Task: estimate the PBEsol result for YHfCu2 (P4/mmm) (on the lattice of YHfZn2).
Answer: theoretical band gap E_g 0.00 eV

Q: What does r2SCANh give for monoclinic Ag2CdSnSTe3 (Cm) (-3% uniaxial strain parallel to [010])?
A: The theoretical band gap E_g is 0.69 eV.

Task: estimate the mTASK result for rhombohedral ordered Mg0.2Hg0.6Zn0.2Te (R3m).
Answer: theoretical band gap E_g 0.45 eV

Q: What does B3LYP give for MgCd4Se3Te2 (R3m)?
A: The theoretical band gap E_g is 1.34 eV.

Q: What does TM give for tetragonal ordered In0.25Ga0.25Al0.5P (P-42m)?
A: The theoretical band gap E_g is 1.62 eV.

Q: What does HSEsol give for CdSbP (P1)?
A: The theoretical band gap E_g is 0.70 eV.

Q: What does TM give for Ta3AlC2 MAX phase?
A: The theoretical band gap E_g is 0.00 eV.

Task: estimate the HSE06 result for cubic ordered Mg0.75Zn0.25O (P-43m) (at 4 GPa).
Answer: theoretical band gap E_g 4.48 eV

Task: estimate the GLLB-SC result for cubic ordered Cd0.25Zn0.75S (P-43m).
Answer: theoretical band gap E_g 3.17 eV
Experimentally, Cd0.25Zn0.75S (alloy, P63mc) has a band gap of 3.2 eV (film, optical absorption).

Task: estimate the r2SCAN+D3(BJ) result for monoclinic ThOI2 (Cm).
Answer: theoretical band gap E_g 1.86 eV

Task: estimate the HSE06 result for monoclinic CaIn2Cl4 (C2/m).
Answer: theoretical band gap E_g 3.83 eV

Task: estimate the evGW0@r2SCAN result for tetragonal Ga2S2Se (I41md).
Answer: theoretical band gap E_g 4.17 eV

Task: estimate the GW (G0W0@HSE06) result for orthorhombic AlNbO4 (aluminum niobate) (Pnc2).
Answer: theoretical band gap E_g 5.44 eV

Q: What does HSE06 give for trigonal In3BN3P (P3m1) (biaxial ε_∥ = -1%, (11-20) plane)?
A: The theoretical band gap E_g is 0.19 eV.

Task: estimate the HSE06 result for tetragonal YCuNiB2C (I-4m2).
Answer: theoretical band gap E_g 0.00 eV

Task: estimate the HSE06 result for rhombohedral AlRhF6 (R-3) (-3% uniaxial strain parallel to [1-100]).
Answer: theoretical band gap E_g 4.40 eV

Q: What does HSE12 give for hexagonal InGaO3 ([0001], [11-20] shear strain component = +2.25%)?
A: The theoretical band gap E_g is 3.78 eV.
Experiment gives unstrained InGaO3 (β-Ga2O3 type, C2/m) a band gap of 3.3 eV (approximate).

Q: What does WC give for cubic VPdSb (F-43m) (at 2.5 GPa)?
A: The theoretical band gap E_g is 0.00 eV.

Task: estimate the GW (G0W0@r2SCAN) result for rhombohedral CO2 (carbon dioxide) (R-3m) (at 3 GPa).
Answer: theoretical band gap E_g 10.73 eV

Task: estimate the DSH result for orthorhombic Hf2N2Se (Immm) (in the unit cell of Hf2N2S).
Answer: theoretical band gap E_g 3.06 eV

Q: What does PBEsol give for MgCd2S2Se (I-4m2) (+0.8% biaxial strain in the (001) plane)?
A: The theoretical band gap E_g is 1.32 eV.

Task: estimate the HSE06 result for tetragonal FeRh2In (P4/mmm) (at 12 GPa).
Answer: theoretical band gap E_g 0.00 eV

Task: estimate the DD-r2SCANH result for rhombohedral Ba2AuSb (R-3m).
Answer: theoretical band gap E_g 1.06 eV

Task: estimate the LDA result for niobium iron antimonide half-Heusler.
Answer: theoretical band gap E_g 0.51 eV
In experiments on NbFeSb (F-43m), the band gap is 0.41 eV (room-temperature FTIR reflectance).